First-principles data

Calculations on Ba₂SO [P4/mmm, No. 123] with r2SCAN meta-GGA yield a volume per atom of 28.0 Å3/atom.
With PET-MAD-S 1.6 (machine-learned potential), we obtain for Si-XII a volume per atom of 18.2 Å3/atom. Experiment gives Si (Fd-3m) a volume of 20.02 Å³/atom (diffraction).
Calculations on NiGe [F-43m, No. 216] with PET-OMat-S (machine-learned potential) yield a volume per atom of 18.8 Å3/atom. Experimentally, NiGe (Pnma) has a volume of 13.40 Å³/atom (diffraction).
Calculations on NbTaO₅ [C2/m, No. 12] with DFT (PBE) yield a volume per atom of 14.1 Å3/atom.
Calculations on Zn₂CdMgO₄ [Amm2, No. 38] (+1.5% uniaxial deformation along [010]) with MACE-MPA-0+D3(BJ) (machine-learned potential) yield a volume per atom of 13.8 Å3/atom.
Calculations on Li [P6₃/mmc, No. 194] with vdW-DF-C09 yield a volume per atom of 20.3 Å3/atom. In the lab, Li (P63/mmc) shows a volume of 21.34 Å³/atom (78 K, diffraction).
With DFT (PBE), we obtain for ZnCdCu₂O₄ [P4/mmm, No. 123] a volume per atom of 11.0 Å3/atom.
With rSCAN, we obtain for willemite-II Si₃N₄ a volume per atom of 9.5 Å3/atom. As measured, Si3N4 (P63/m) has a volume of 10.40 Å³/atom (295 K, diffraction).